Calculated properties

1. orthorhombic In3AlAs3Sb in #25, 1 GPa: r²SCAN lowest optical phonon frequency at Γ (imaginary shown as negative) 40.58 cm⁻¹
2. CuNbO3 in C2/m, +1.6% biaxial strain in the (001) plane: HLE17 calculated band gap E_g 1.17 eV; vs experiment: unstrained CuNbO3 (C2/m): band gap = 2.0 eV